Calculated properties

rhombohedral F6NiZr (No. 148) / r²SCAN / volume: 15.9 A^3/atom
TaCu2Al3 (P4/mmm) / vdW-DF2 / volume: 15.2 A^3/atom
cubic GaMn2Re (No. 225) / r²SCAN (remark: doubtful: the cells may be in different spin or electronic states, so their differences needn't come from the stated change) / volume: 12.2 A^3/atom
cubic beryllium monoxide (BeO) (No. 216), -1.5% (001) biaxial strain / WC / volume: 6.9 A^3/atom [experiment: unstrained BeO (P63mc): volume = 6.90 Å³/atom (diffraction)]
Sc2PN (P4/mmm), at 1.5 GPa / PBEsol / volume: 14.6 A^3/atom
orthorhombic Al2AsO8Sb (No. 65) / LDA / volume: 9.4 A^3/atom
tetragonal AgRh2Zr (No. 123) / r²SCAN / volume: 16.0 A^3/atom
tetragonal Ag2CuS4Si (No. 82) / vdW-DF3-opt2 / volume: 20.0 A^3/atom